Computed values

GGA-PBEsol predicts that trigonal HfNbW2N4 (P3m1) has an electronic density of states near the Fermi level (within about 0.2 eV) of 0.454 states/eV per atom, a Voigt–Reuss–Hill shear modulus of 136.6 GPa, a VRH Young's modulus of 361.7 GPa, an elastic modulus C11 of 595.1 GPa, an elastic modulus C12 of 231.9 GPa and an elastic modulus C13 of 214.4 GPa.

PET-OMAD-S (machine-learned potential) predicts that HfZrMoN2 (R3m) has a lowest zone-center optical phonon frequency (negative if imaginary) of 68.19 cm-1.

PET-OMAD-S (machine-learned potential) gives rhombohedral RhNiSi4 (R-3m) a bulk elastic modulus of 158 GPa.

rev-vdW-DF2 predicts that orthorhombic Ca3GeO (Imma) (remark: doubtful: it includes the strain energy of another functional's geometry) has an E_form of -1.7 eV/atom.

r2SCAN meta-GGA predicts that tetragonal SrMo2O4 (I4_1/amd) (remark: without LO-TO splitting) has a top zone-centre optical mode of 591 cm-1.

SevenNet-0 (machine-learned potential) predicts that triclinic CaHgIn2F10 (P-1) has a bulk elastic modulus of 22 GPa.

r2SCAN meta-GGA gives ZnMg3S3Se (R3m) a static dielectric constant ε_0 of 7.

DFT-LDA gives orthorhombic ordered NiGe0.5Si0.5 (Pmc2_1) an E_form of -0.5 eV/atom.

PET-OMat-S (machine-learned potential) gives Cd2Sn2P3Sb (C2) an E_form of -0.1 eV/atom.

r²SCAN+SOC gives Ta3Nb3C4 (Amm2) a mean atomic volume of 12 Å3/atom.

PET-OMat-S (machine-learned potential) gives monoclinic In2GaAsSb2 (Cm) a Voigt–Reuss–Hill shear modulus of 22.55 GPa, a VRH Young's modulus of 58.82 GPa, a Poisson's ratio ν_H in the Hill approximation of 0.304, a longitudinal sound speed in the polycrystalline material of 3.441 km s⁻¹, a transverse wave speed c_T in a polycrystalline solid of 1.825 km s⁻¹ and a θ_D from elastic constants of 206.9 K.

r2SCAN meta-GGA gives tetragonal CoRuAu2 (I-4m2) (at the lattice parameters of RuRhAu2) a lowest zone-center optical phonon frequency (negative if imaginary) of 95.66 cm-1.

GGA-PBEsol predicts that monoclinic Sc2CuAgSn2S6 (Cm) ([100] axis strained by +2%, remaining dimensions unchanged) (remark: without LO-TO splitting) has a top zone-centre optical mode of 360 cm-1.

Measurements on unstrained Sr2InTaO6 (P21/c) find a band gap of 3.84 eV (powder, diffuse reflectance). PBEsol+SOC predicts that cubic Sr2InTaO6 (Fm-3m) (at the lattice parameters of Sr2FeTaO6) has a computed energy gap of 4.3 eV.

GGA-PBEsol predicts that trigonal VW2 (P-3m1) has an elastic modulus C13 of 214.2 GPa, an elastic modulus C33 of 437.7 GPa, an elastic modulus C44 of 128.6 GPa, an intraband plasma frequency ω_p (isotropic average) of 6.877 eV, an ab-plane unscreened plasma frequency of 6.686 eV and a Drude plasma frequency for light polarized along c of 7.242 eV.

GGA-PBEsol predicts that wurtzite zinc sulfide (P6_3mc) (under +4.5% shear between [0001] and [11-20]) has a strain energy of 3.447 meV/atom and a τ_shear of 1.272 GPa.